Computed values

We ran HSE06 on a neutral Co-on-Mn antisite in MnCoSi2 [P4/mmm] (32-atom cell) and found that its density of states within about 0.4 eV of the Fermi level is 0.169 states/eV per atom.

We ran r2SCAN on Br substituting for C in MAX-phase Mo₂GaC (1 in 8) and found that its density of states within about 0.4 eV of the Fermi level is 0.514 states/eV per atom.

We ran evGW0@r2SCAN on Cu2ZnSnS4 [I-42m] and found that its theoretical widest gap near the Fermi level is 0.564 eV and its theoretical gap between filled and empty levels is 0.564 eV.

When the (100) face of CaPtAl [Pnma] (3.5 Å film) is calculated with HSE06 (remark: doubtful: it includes the strain energy of another functional's geometry), the surface energy is 1.17 J/m2.

We ran PBEsol on the (100) face of Rh₂Pd [I4/mmm] (8.1 Å film) and found that its surface energy is 2.52 J/m2.

In the lab, PdS (P42/m) shows a volume of 17.07 Å³/atom (diffraction). We ran r2SCAN on vysotskite (PdS) [P4₂/m] and found that its volume is 17.4 Å³/atom.

We ran PBEsol on Hf₄TiC₂N₃ [Immm] and found that its density of states within about 0.2 eV of the Fermi level is 0.314 states/eV per atom, its shear modulus (Hill average) is 192.3 GPa, its Young's modulus (Hill average) is 465.5 GPa, its Poisson's ratio (Hill average) is 0.210, its longitudinal speed of sound in a polycrystal is 6.588 km/s and its transverse speed of sound in a polycrystal is 3.990 km/s.

When the (001) face of BaNiSi [Cmce] (3.8 Å film) is calculated with BEEF-vdW, the electron affinity is 4.02 eV.

We ran HSE06 on an isolated sheet of CrPS₃Te [C2/m] (2 layers) and found that its mean electron mass is 0.39 m_e.

When the (100) face of YRhAu₂ [I-4m2] (10.4 Å film) is calculated with r2SCAN, the work function is 3.81 eV.

We ran TM on the (110) face of SrAg₂GeS₄ [Pmn2₁] (10.6 Å film) and found that its electron affinity is 3.32 eV.

We ran LDA on Sc substituting for Hf (site 4 of 4) in Hf4ZrS2Se8 [P3m1] (1 in 12) and found that its theoretical gap between filled and empty levels is 0.000 eV.

We ran PBEsol on the (010) face of SrS₃ [Aea2] (4.0 Å film) and found that its theoretical band gap is 1.49 eV.

We ran MVS on the (110) face of SrMgLaIn [P4mm] (13.9 Å film) and found that its work function is 3.30 eV.

We ran LDA on IrPtGe [F-43m] and found that its density of states within about 0.4 eV of the Fermi level is 0.333 states/eV per atom.

We ran r2SCAN on neutral Y on the Ga site in Y₂Ir₃Ga [R-3m] (48-atom cell) and found that its density of states within about 0.4 eV of the Fermi level is 0.571 states/eV per atom.

We ran PET-OMat-S+D3(BJ) (machine-learned potential) on a neutral Sb vacancy in HSbS2 [P-1] (32-atom cell, from the pure elements) and found that its defect formation energy is 2.69 eV.

When the (11-20) surface of LiBaP [P-6m2] (17.5 Å film) is calculated with PBEsol, the electron affinity is 2.16 eV.

When the (10-10) face of MgYSc₂Zn₄ [R-3m] (6.8 Å film) is calculated with SG4, the work function is 3.38 eV.

When the (100) face of VW₂GeSi₅ [Fmm2] (9.0 Å film) is calculated with HSE06, the work function is 4.24 eV.

When the (10-10) surface of SrMgAg2In2 [P-3m1] (12.3 Å film) is calculated with N12, the density of states within about 0.2 eV of the Fermi level is 0.575 states/eV per atom.

We ran r2SCAN on the (100) face of CaAu₂Si₂ [I4/mmm] (6.5 Å film) and found that its surface energy is 1.00 J/m2.

When a neutral Co-site vacancy (next to 8 Co) in Fe₃Co₅ [R-3m] (32-atom cell, Fe-rich) is calculated with PBEsol, the defect formation energy is 1.49 eV.

When Zn substituting for Al (12-fold site) in Ti₂Co₃Al₃ [P4mm] (1 in 12) is calculated with HSE06, the substitution energy is 0.44 eV.

When Al substituting for Ti in L12 TiRh₃ (1 in 8) is calculated with PBEsol, the density of states within about 0.4 eV of the Fermi level is 0.887 states/eV per atom.

When a neutral Sb-site vacancy in Ba₅Ga₂Sb [Fmmm] (32-atom cell) is calculated with HSE06, the density of states within about 0.4 eV of the Fermi level is 0.785 states/eV per atom.

When the (010) face of La₃Ni₂Ge₂ [Immm] (8.6 Å film) is calculated with r2SCAN, the density of states within about 0.2 eV of the Fermi level is 0.715 states/eV per atom.

When a neutral Si-site vacancy (site 3 of 5) in Sn₃Si₅CGe₇ [Cm] (48-atom cell) is calculated with HSE06, the density of states within about 0.4 eV of the Fermi level is 0.131 states/eV per atom.

When a neutral O interstitial in Ag2RhCl6 [R-3] (36-atom cell, from the pure elements) is calculated with MACE-MPA-0 (machine-learned potential) (remark: doubtful: it includes the strain energy of another functional's geometry), the defect formation energy is 2.57 eV.

When GaAl₃P₃Bi [R3m] is calculated with HSE06, the energy of formation is -0.42 eV/atom.

When the (110) face of Tl₅BiTe₄ [C2/m] (8.8 Å film) is calculated with PBEsol, the electron affinity is 3.68 eV.

We ran HSE06+D3(BJ) on an isolated sheet of NbTi₂Mo₂S₁₀ [Cm] (1 layer) and found that its work function is 6.15 eV.